Calculations on the (11-20) surface of BAlSb2 (R3m) (8.1 Å film) with MACE-MPA-0 (machine-learned potential) yield a surface energy of 0.38 J/m2.
With LDA, we obtain for substitutional Zr on the Ti site (ZrTi) (site 1 of 2) in NTiW (Cm) (x_Zr = 11.1%) a density of states within about 0.4 eV of the Fermi level of 0.403 states/eV per atom.
With PBE, we obtain for substitutional Sb on the Ge site (SbGe) (site 2 of 6) in ordered Ge0.6Si0.4 (P1) (1-in-18 replacement) a calculated gap between filled and empty levels of 0.000 eV.
Calculations on Li2MoO6Zr (R3) with PBE yield a lattice constant a of 5.222 Å and a lattice constant c of 14.03 Å.
When BiSeI (Pnma) is measured, the electron affinity is 4.1 eV (film, UPS ionisation energy minus the measured optical gap). Calculations on the (010) facet of bismuth selenide iodide (Pnma) (film thickness 8.4 Å) with PBE yield an electron affinity of 3.82 eV.
With PBE+D3(BJ), we obtain for Sb substituting for Se (site 3 of 3) in Pt2SSe3 (P3m1) (8.33% Sb) a lattice constant a of 3.741 Å, a lattice constant c of 9.560 Å, a mean distance from the doped site to its 3 nearest neighbours of 2.638 Å and a change in volume per atom of 1.072 %.
Calculations on a 2D slab of GeSb2Se2Te2 (R3m) (1 ML) with LDA yield a cleavage energy of 0.41 J/m2.
Calculations on As2B6N3P (P31m) with GFN1-xTB (tight binding) yield a longitudinal speed of sound in a polycrystal of 9.828 km/s, a transverse speed of sound in a polycrystal of 5.777 km/s and an elastic Debye temperature of 900.3 K.